Calculated properties

Within vdW-DF-cx, β-MgMoO4 in C2/m is found to have a calculated widest gap near the Fermi level of 3.550 eV and a calculated gap between filled and empty levels of 3.550 eV. Measurements on it find an optical gap of 4.97 eV (the energy at which the edge's Urbach tails converge, from 100 to 500 K, by optical absorption, on a single crystal). YScAlInN4 in P2/m, monoclinic was studied in evGW0@r²SCAN, where its calculated widest gap near the Fermi level equals 2.504 eV and its calculated gap between filled and empty levels equals 2.504 eV.